Compound & Space group & System & Theory & Remark & Result & measured \\
\hline
HfZrAs2P2 & Pm & - & PET-MAD-S 1.6 (machine-learned potential) & - & shear modulus (VRH average) 72.59 GPa; Young's modulus E in the Hill approximation 179.7 GPa & - \\
L12 TiPd3 & Pm-3m & - & r2SCAN meta-GGA & - & average band velocity magnitude at E$_F$ 2.680 10⁵ m/s & - \\
Cd$_4$Mg$_2$SeS$_5$ & P3m1 & - & DFT (PBEsol) & - & compression modulus 58 GPa & - \\
Ti2NbN3 & C2/m & - & rev-vdW-DF2 & - & calculated electronic band gap 0.00 eV & - \\
1T-tin(IV) selenide & - & -1.5% uniaxial strain along [1-100] & DFT (PBE) & - & calculated minimum direct energy gap 0.958 eV & unstrained SnSe2 (P-3m1): smallest direct gap 1.62 eV (optical measurement) \\
AgLi3H8N4 & I-4 & - & HSE06@PBE & - & calculated electronic band gap 3.22 eV & - \\
nickel monoxide (NiO) & Fm$\bar{3}$m & - & PBE+rVV10L & not the ground state & magnetization M 0.91 Bohr magnetons per atom & - \\
Cd$_2$MgF$_6$ & P$\bar{3}$m1 & - & GW (G0W0 from PBEsol) & - & calculated electronic band gap 6.27 eV & - \\
Ho$_6$Ni$_2$Sn & Immm & - & DFT (PBE) & - & volume per atom 25.0 Å³/atom & - \\
Hg2TeS & R-3m & - & vdW-DF-cx & doubtful & average band velocity magnitude at E$_F$ 6.856 10⁵ m/s & - \\
BaSnZrTiO$_6$ & F$\bar{4}$3m & - & PBE+U & - & calculated electronic band gap 2.52 eV & - \\
Ru$_2$FeNi & C2/m & +2.4% biaxial strain in the (001) plane, other dimensions held & MACE-MPA-0 (machine-learned potential) & - & E$_{strained}$ − E$_{unstrained}$ 20.11 meV/atom; average in-plane normal stress (+ tensile, − compressive) 9.947 GPa & - \\
Sc$_5$Si$_3$ & P6$_3$/mcm & - & LDA (VWN) & - & N(E) within ~0.4 eV of E$_F$ 0.730 states/eV per atom & - \\
WMoCuAl5 & P4/mmm & - & PW91 & - & N(E) within ~0.2 eV of E$_F$ 0.117 states/eV per atom & - \\
Li$_2$FeTe$_2$ & P$\bar{4}$m2 & - & PET-OMat-S (machine-learned potential) & not the ground state & formation energy per atom -0.50 eV per atom & - \\
Hf3TiS3Se5 & P3m1 & - & LAK & - & calculated electronic band gap 0.24 eV & - \\
B2 nickel monoaluminide & Pm$\bar{3}$m & - & rev-vdW-DF2 & without LO-TO splitting & top zone-centre optical mode 291 cm^-1 & - \\
Si2GeO6 & C2 & -3% biaxial strain in the (001) plane, other dimensions held & DFT (PBEsol) & - & mean NN distance 1.648 Å; minimum first-shell distance around Ge 1.755 Å; maximum distance from Ge to its first-shell neighbors 1.759 Å & - \\
Nb$_7$V & P2/m & +0.8% uniaxial strain along [010] & DFT (PBEsol) & - & lattice parameter a 2.814 Å; unit cell dimension b 9.169 Å; unit-cell edge length c 5.348 Å; mass density 8.576 g/cm³; mean NN distance 2.752 Å; minimum first-shell distance around Nb 2.736 Å & - \\
LiCa$_2$Mg & Fm$\bar{3}$m & - & DFT (PBE) & - & volume per atom 31.4 Å³/atom & - \\
Ca$_3$CTe & Pm$\bar{3}$m & -2.25% uniaxial strain along [001] & TPSS & - & volume per atom 25.1 Å³/atom & - \\
InGaS2 & R3m & on the lattice of InGaSe2 & HSE06@PBE & - & calculated electronic band gap 1.02 eV & - \\
LaSbIn2O6 & R32 & - & MACE-MPA-0 (machine-learned potential) & without LO-TO splitting & top zone-centre optical mode 593 cm^-1 & - \\
KLaCr$_2$O$_6$ & P4/mmm & at 2 GPa & r2SCAN meta-GGA & - & volume per atom 11.1 Å³/atom & - \\
LiTaO3 & P4/mbm & - & HSE06@PBE & - & calculated electronic band gap 4.23 eV & LiTaO3 (R3c): band gap 4.6 eV \\
Zn4SiS6 & Cc & - & SevenNet-l3i5 (machine-learned potential) & - & shear modulus (VRH average) 26.37 GPa; Young's modulus E in the Hill approximation 66.39 GPa; ν$_{VRH}$ 0.259; longitudinal sound velocity v$_l$ (polycrystalline) 4.752 km/s; transverse wave speed c$_T$ in a polycrystalline solid 2.711 km/s; Debye temperature Θ$_D$ from the average sound velocity 328.9 K & - \\
GaBP$_2$ & R3m & - & DFT (PBEsol) & - & volume per atom 15.6 Å³/atom & - \\
PbSc$_2$B$_2$O$_7$ & R32 & - & DFT-LDA & doubtful & directionally averaged hole effective mass (harmonic mean) 6.512 m_e & - \\
Ge$_7$Se$_6$Te & C2/m & - & DFT-LDA & - & volume per atom 21.6 Å³/atom & - \\
Ta$_2$CN & P$\bar{6}$m2 & +2.4% uniaxial strain along [0001] & DFT (PBE) & - & lattice parameter a 2.993 Å; unit-cell edge length c 5.901 Å; mass density 14.07 g/cm³; mean NN distance 2.265 Å; minimum first-shell distance around C 2.258 Å; maximum distance from C to its first-shell neighbors 2.258 Å & - \\
dinickel germanide (Ni$_2$Ge) & P6$_3$/mmc & - & vdW-DF & - & calculated electronic band gap 0.00 eV & - \\
KNaMnF$_4$ & P4/mmm & - & r2SCAN meta-GGA & - & magnetization M 0.00 Bohr magnetons per atom & - \\